## δ-niobium dihydride
r2SCAN meta-GGA results
shear modulus: 82.4 GPa
Young's modulus: 216 GPa
Poisson ratio: 0.31
density: 6.71 g/cm³
hydrostatic bulk modulus: 187 GPa
universal anisotropy index: 0.05

## Tl₃Sc₃PaS₈ (R3̄m, No. 166)
r2SCAN+rVV10 results
mean Bader basin volume (Tl): 29.8 Å³
mean Bader basin volume (Sc): 10.3 Å³
mean Bader basin volume (Pa): 19.4 Å³
mean Bader basin volume (S): 29.0 Å³

## MgTiCu₄Zn₂ (P4/mmm, No. 123)
r2SCAN meta-GGA results
permittivity at 633 nm (ε1): 0.40
permittivity at 633 nm (ε2): 15

## W6Fe7 (R-3m)
r2SCAN meta-GGA results
computed band gap: 0.00 eV

## NaUO(PO₄) (C2/c, No. 15)
r2SCAN+U results
nearest neighbours (P–O): 1.54 Å
nearest neighbours (U–O): 2.12 Å
nearest neighbours (Na–O): 2.26 Å

## NaBa₄Ge₃S₁₀Cl (P6₃, No. 173)
r2SCAN+rVV10 shifted to the HSE06 gap results
onset of direct absorption at 1 per μm: 3.45 eV
computed onset above band gap: 0.43 eV
onset of direct absorption at 10 per μm: 4.27 eV
direct absorption at 589 nm: 0.00 per μm
efficiency of an ideal solar cell 0.5 μm thick by direct absorption: 2.2 %

## Nb₅Fe₄P₄ (I4/m, No. 87)
r2SCAN meta-GGA results
magnetic moment: 0.00 μB per atom

## RbPbTaO4 (P21/m)
r2SCAN shifted to the HSE06 gap results
onset of direct absorption at 1 per μm: 4.76 eV
computed onset above band gap: 0.06 eV
onset of direct absorption at 10 per μm: 5.43 eV
direct absorption at 589 nm: 0.00 per μm
efficiency of an ideal solar cell 0.5 μm thick by direct absorption: 0.0 %

## Mg₈Rh₂Bi₃ (Cmmm, No. 65)
r2SCAN meta-GGA results
electrons per atom (filled shells, Rh 4d): 9.1
band centre from the Fermi level (filled shells, Rh 4d): -1.95 eV
electrons per atom (filled shells, Bi 6s): 1.9
band centre from the Fermi level (filled shells, Bi 6s): -11.18 eV
electrons per atom (filled shells, Bi 6p): 4.3
band centre from the Fermi level (filled shells, Bi 6p): -2.81 eV

## LaRhPdSb₂ (P4/nmm, No. 129)
HSE06 hybrid DFT results
computed band gap: 0.00 eV

## C₆H₄CuN₆O₄ (C2/m, No. 12)
r2SCAN+rVV10 results
volume: 11.7 Å³ per atom
expt.: volume 12.13 Å³/atom (298 K, diffraction)

## Nb₂IrTe₆ (C2/m, No. 12)
r2SCAN+rVV10 results
field gradient Vzz (Nb): 6.07 ×10²¹ V/m²
field gradient's asymmetry (Nb): 0.61
quadrupole coupling size (Nb): 47.0 MHz
highest NQR line (Nb): 7.58 MHz